Computed values

With SevenNet-l3i5+D3(BJ) (machine-learned potential), we obtain for HfMoO5 in Pmn21 (-1.2% uniaxial strain along [010]) a strain energy Es of 1.488 meV per atom and a longitudinal stress in uniaxial tension (+) or compression (−) of -2.703 GPa.

Calculations on Mg5S4Se in I-4m2 with HSE06 yield a calculated Eg of 4.0 eV.

With PET-OMat-S (machine-learned potential), we obtain for BIn2P2Sb in I4mm a minimum optical phonon frequency ω_min at the Γ point (imaginary modes negative) of -137.5 cm-1.

Calculations on Zr2TiPdSi4 in Pm (+1.5% uniaxial strain along [001]) with PBEsol yield a DOS within ~0.2 eV of EF of 0.401 states/eV per atom, a strain energy Es of 1.009 meV per atom and a longitudinal stress in uniaxial tension (+) or compression (−) of 1.303 GPa.

As measured, unstrained ZrW2 (Fd-3m) has a volume of 18.40 Å³/atom (diffraction). Calculations on ZrW2 in Fd-3m (+2.25% biaxial strain in the (001) plane) with PET-MAD-S 1.6 (machine-learned potential) yield a mean atomic volume of 19 Å³/atom.

Calculations on NbSe5Ta in I4mm (at 2 GPa) with PBEsol yield an a-axis length of 6.762 Å, a lattice constant c of 11.36 Å, a calculated density of 4.274 g cm⁻³, a mean nearest-neighbour (NN) spacing of 2.398 Å, a shortest Nb nearest-neighbour distance of 2.352 Å and a longest Nb bond length in the first coordination shell of 2.444 Å.

Measurements on In0.5Ga0.5P (alloy, F-43m) find an electron mass of 0.092 m_e (film, optically detected cyclotron resonance). Calculations on ordered In0.5Ga0.5P in Cm (+0.75% uniaxial strain along [100]) with PBEsol yield a conduction-band effective mass of 0.07 m₀.

Calculations on CoCu in P63/mmc (+0.8% uniaxial strain along [1-100]) with PBEsol yield an a-axis length of 2.468 Å, a lattice constant c of 8.316 Å, a calculated density of 9.327 g cm⁻³, a mean nearest-neighbour (NN) spacing of 2.447 Å, a shortest Co nearest-neighbour distance of 2.447 Å and a longest Co bond length in the first coordination shell of 2.519 Å.

Calculations on an atomically thin sheet of PtS2 with PBEsol yield an ionization energy of 6.4 eV.

With PBE, we obtain for FeB-type SiTi in Pnma a longest Si bond length in the first coordination shell of 2.773 Å.

With PET-MAD-S 1.6 (machine-learned potential), we obtain for GeSi3 in P-4m2 (+1% biaxial strain in the (100) plane) a mean atomic volume of 21 Å³/atom.

Experimentally, O2Si (P42/mnm) has a formation enthalpy of -874.4 kJ/mol (stishovite, 298 K). With rSCAN, we obtain for stishovite (O2Si) (remark: doubtful: it includes the strain energy of another functional's geometry) a formation energy from the elements of -2.8 eV atom⁻¹.

With PBE, we obtain for CaFe2P2 in I4/mmm a formation energy from the elements of -0.8 eV atom⁻¹.

Measurements on As2Ni (Pa-3) find a volume of 16.01 Å³/atom (diffraction). Calculations on cubic As2Ni with PBE yield a mean atomic volume of 16 Å³/atom.

Calculations on LaMnZn2 in P4/mmm (-0.75% biaxial strain in the (001) plane) with PBEsol yield a strain perpendicular to the (001) plane of 0.752 %.

Calculations on Fe2O6PbSn in R3 (-2.4% uniaxial strain along [0001]) with PBE+U yield a magnetic moment per atom of 0.0 μ_B/atom.